Computed values

tetragonal HfZrN2 (P4/mmm) | PBE | density: 10.39 g/cm^3 | average distance from each atom to its closest neighbor: 2.282 Å | a: 3.228 Å | c lattice constant: 4.565 Å | average of the 6 shortest interatomic distances from the N site: 2.283 Å
rhombohedral YSc2Al2N5 (R3m), -3% biaxial strain in the (0001) plane, other dimensions held | PBEsol | E_strained − E_unstrained: 34.42 meV per atom | mean in-plane stress (negative in compression): -18.10 GPa
trigonal Hg2SSe (P3m1) | SevenNet-0 (machine-learned potential) | formation energy per atom: -0.2 eV per atom
cubic scandium(III) nitride, +2% uniaxial strain along [001] | RPBE | cell volume per atom: 12 Å³/atom; vs experiment: unstrained ScN (Fm-3m): volume = 11.46 Å³/atom (diffraction)
antiperovskite CdCNi3 | PBEsol | average DOS within approximately ±0.2 eV of the Fermi level: 0.845 states/eV per atom
monoclinic Sc4Se3Te3 (Pm) | PET-OMAD-S (machine-learned potential) | cell volume per atom: 23 Å³/atom
orthorhombic InAg3O2 (Pmma) | MACE-MPA-0 (machine-learned potential) | maximum zone-centre vibrational frequency of the computational cell: 455.6 cm-1
monoclinic Ga2AlPAs2 (C2), +1.5% biaxial strain in the (001) plane | HSE06@PBE | computed Eg (direct): 1.865 eV